Calculations on tetragonal MnTiPb2O6 [#123] (+2% biaxial strain parallel to (001), zero out-of-plane strain) with PBE yield a maximum site-projected spin moment of 2.799 μ_B, a strain energy Es of 10.23 meV per atom and a mean in-plane stress σ∥ (positive = tensile) of 6.782 GPa.

Calculations on tetragonal aluminium monoselenide [#140] with PBEsol (remark: without LO-TO splitting) yield a maximum zone-center phonon frequency (no LO-TO splitting) of 410 cm^-1.

With MACE-MPA-0 (machine-learned potential), we obtain for tetragonal HfVCN [#123] (-2% (001) biaxial strain) an atomic volume of 10.4 Å³/atom.

Calculations on half-Heusler NiMnSb [F-43m] (+2.4% uniaxial strain along [001]) with TPSS yield a net magnetic moment μ of 1.33 μB/atom. Experiment gives unstrained NiMnSb (C1_b half-Heusler, F-43m) a saturation moment per atom of 1.33 μB.

With PET-OMat-S (machine-learned potential), we obtain for rhombohedral HfSiC2 [#160] a C44 of 20.58 GPa and an isotropic Poisson ratio (VRH) of 0.349.

With GFN1-xTB (tight binding), we obtain for rhombohedral Al3InP2As2 [#160] an atomic volume of 22.6 Å³/atom.

With PBE+U, we obtain for rhombohedral Mn3CaO7 [#148] a net magnetic moment μ of 0.82 μB/atom.

Calculations on monoclinic NiWTi2Si4 [#6] (-2.4% (001) biaxial strain) with PBEsol yield a distance from tungsten to the furthest atom in its first coordination sphere of 3.251 Å and a lattice strain perpendicular to the (001) planes of 3.441 %.

Calculations on PbSi2Ge3 [I-4m2] with SCAN (remark: doubtful: it includes the strain energy of another functional's geometry) yield a formation energy from the elements of 0.17 eV/atom.

With PBE, we obtain for orthorhombic Si2GeO6 [#21] (+3% biaxial strain parallel to (001), zero out-of-plane strain) a mean in-plane stress σ∥ (positive = tensile) of 6.873 GPa.

With PBE, we obtain for orthorhombic MnCrZr [#38] a formation energy from the elements of -0.11 eV/atom.

Calculations on hexagonal niobium monophosphide [#187] with LDA yield a min. optical phonon freq. at Γ (imag. as negative) of 348.8 cm^-1.

Calculations on trigonal Al3In2ScN6 [#156] with r2SCAN yield an electron effective mass m* of 0.27 mₑ.

With EAM (force field), we obtain for tetragonal Al4Cu3Ti7 [#99] a C44 of 42.30 GPa.

With PBE, we obtain for an atomically thin sheet of ZrHfSeS3O2 an electron effective mass m* of 0.80 mₑ.

With PBE, we obtain for orthorhombic bismuth orthotantalate [#65] (Cmmm starting structure) an atomic volume of 14.5 Å³/atom. As measured, BiTaO4 (Pnna) has a volume of 13.72 Å³/atom (diffraction).

With rev-vdW-DF2, we obtain for rhombohedral Ti2Hf2CN3 [#166] a mean density of states in a window of roughly ±0.2 eV centred on EF of 0.317 states/eV per atom.

Calculations on monoclinic ZnMgSi2N4 [#7] (+1.2% uniaxial strain parallel to [010]) with PBEsol yield a distance from nitrogen to the furthest atom in its first coordination sphere of 1.776 Å and an average transverse strain of -0.303 %.

Calculations on Cd3HgTe4 [Cm] (-1.5% biaxial strain in the (010) plane, other dimensions held) with PET-OMAD-S (machine-learned potential) yield a strain energy Es of 4.473 meV per atom and a mean in-plane stress σ∥ (positive = tensile) of -1.437 GPa.

Calculations on monoclinic ScLaBr4Cl2 [#6] (+0.75% uniaxial strain parallel to [001]) with PBEsol (remark: doubtful: it relaxed to a cell whose proportions differ from the given one's by over 8%) yield a calculated minimum direct band gap of 2.340 eV.

Calculations on monoclinic AlGa3SbAs3 [#6] with SevenNet-0 (machine-learned potential) yield a G_VRH of 22.83 GPa, an aggregate Young's modulus Y (VRH) of 59.90 GPa, an isotropic Poisson ratio (VRH) of 0.312, an empirical-model Hv of 3.448 GPa, a vL (polycrystal) of 4.164 km s⁻¹ and a transverse wave speed cT in a polycrystalline solid of 2.178 km s⁻¹.

With LDA, we obtain for hexagonal boron monoarsenide [#194] (+3% uniaxial strain parallel to [11-20]) a strain energy Es of 15.27 meV per atom and a uniaxial tensile stress (negative in compression) of 9.106 GPa.

With PBEsol, we obtain for orthorhombic Al4P2AsSb [#25] (+1% uniaxial strain parallel to [010]) a min. optical phonon freq. at Γ (imag. as negative) of 68.34 cm^-1.

Calculations on hcp Sn [P63/mmc] with PET-OMAD-S (machine-learned potential) (remark: doubtful: it includes the strain energy of another functional's geometry) yield a relative energy E_rel (reference: Pm-3m structure) of -11.67 meV per atom.

Calculations on tetragonal Zn3MgO4 [#115] (+3% uniaxial strain parallel to [110]) with PBE0+D3(BJ) yield a calculated minimum direct band gap of 3.598 eV. In experiments on Zn3MgO4 (alloy, P63mc), the band gap is 3.83 eV (film, optical absorption).

With PET-OMAD-S+D3(BJ) (machine-learned potential), we obtain for ZrTiN2Cl2 [Pmm2] an atomic volume of 17.0 Å³/atom.

With r2SCAN, we obtain for trigonal Al3P2As [#164] (+3% (0001) biaxial strain) an atomic volume of 17.4 Å³/atom.

With PBEsol, we obtain for B2 MnHg (uniaxially strained by +1% along [001], zero transverse strain) a mean NN distance of 2.809 Å, a min. Mn–1NN distance of 2.809 Å and a distance from manganese to the furthest atom in its first coordination sphere of 2.809 Å.

With PBEsol+D3, we obtain for trigonal Zn2MgSe3 [#156] an electron effective mass m* of 0.11 mₑ.

Calculations on trigonal SnCuAg2 [#156] (under 2.5 GPa pressure) with PBEsol (remark: doubtful: the k-mesh, or the interpolation on it, may be too coarse) yield a mean density of states in a window of roughly ±0.2 eV centred on EF of 0.337 states/eV per atom and a mean carrier speed at the Fermi energy of 9.324 10⁵ m/s.

With PBE+D3(BJ), we obtain for monoclinic Mo4S3Se2Te3 [#6] (+2% (001) biaxial strain) a hole effective mass (harmonic mean over directions) of 1.014 mₑ, a strain energy Es of 9.374 meV per atom and a mean in-plane stress σ∥ (positive = tensile) of 3.739 GPa.

Calculations on orthorhombic Sn2SSe [#38] (constrained to the Pb2SSe lattice) with rev-vdW-DF2 (remark: doubtful) yield a hole effective mass (harmonic mean over directions) of 0.234 mₑ.